Computed values

| formula | symmetry | case | measured | method | remark | result |
|---|---|---|---|---|---|---|
| pyrite-type SiO2 | Pa-3 | at 6 GPa | - | vdW-DF3-opt1 | - | lowest zone-center optical phonon frequency (negative if imaginary) 328.8 cm^-1 |
| ordered ZnSe₀.₂₅Te₀.₇₅ | R3̄m | - | - | r2SCAN | - | mean density of states in a window of roughly ±0.2 eV centred on EF 0.385 states/eV per atom |
| CsRbSnBrCl₃I₂ | C2 | - | - | DSH | - | computed energy band gap 4.05 eV |
| YCuSSe | Cmm2 | - | - | PBEsol | without LO-TO splitting | highest phonon wavenumber at q = 0 (without LO–TO splitting) 335 cm^-1 |
| RbKBr2F2 | Cmcm | - | - | r2SCAN | - | highest Γ-point phonon frequency of the simulation cell 294.3 cm^-1; alloy formation enthalpy from the I4/mmm parent compounds KBrF and RbBrF 5.183 meV/atom |
| α-CdP₂ | - | uniaxial strain ∥ [010]: -1.5%, transverse dimensions constant | unstrained CdP2 (P43212): refractive index = 3.422 (single crystal, at 632.8 nm, in the basal plane, 293 K); unstrained CdP2 (tetragonal): electronic permittivity = 7.7 (single crystal, along c, 300 K, infrared reflectivity oscillator fit) | r2SCAN | - | lowest zone-center optical phonon frequency (negative if imaginary) 57.38 cm^-1; orientationally averaged electronic relative permittivity εr,∞ 8.770; n_avg (long-wavelength limit, mean over directions) 2.961 |
| Al₆P₃As₂Sb | P4̄m2 | - | - | PBEsol+D3 | - | computed lowest direct bandgap 0.859 eV |
| Ag₂InGaSe₄ | I4̄2m | - | - | rMS-RPBEl | - | average volume per atom 27.0 Å³ per atom |
| Mo₃STe₅ | P3m1 | - | - | LDA | - | formation enthalpy -0.19 eV per atom |
| SrIn₂PbCl₆ | R3 | - | - | mBJ | - | computed lowest direct bandgap 3.901 eV |
| Li₂RuBr₆ | R3̄ | - | - | r2SCAN+rVV10 | without LO-TO splitting | highest phonon wavenumber at q = 0 (without LO–TO splitting) 286 cm^-1 |
| AuHg₂BSe₂S₂ | Pmn2₁ | - | - | PBEsol | without LO-TO splitting | highest phonon wavenumber at q = 0 (without LO–TO splitting) 668 cm^-1 |
| SnSiO4 | I-4 | -2.4% uniaxial strain along [100] | - | HSE06 | - | average volume per atom 18.1 Å³ per atom |
| GaAl5P5As | Cm | at 3 GPa | - | r2SCAN | without LO-TO splitting | highest phonon wavenumber at q = 0 (without LO–TO splitting) 465 cm^-1 |
| Fr2PIBr4 | I4mm | - | - | r2SCAN+D3(BJ)-ATM | - | me* 0.81 mₑ |
| LiZrSe₂ | P3̄m1 | -0.75% strain applied along the [0001] axis | - | WC | - | mean density of states in a window of roughly ±0.2 eV centred on EF 0.418 states/eV per atom; average vF 5.046 10⁵ m/s |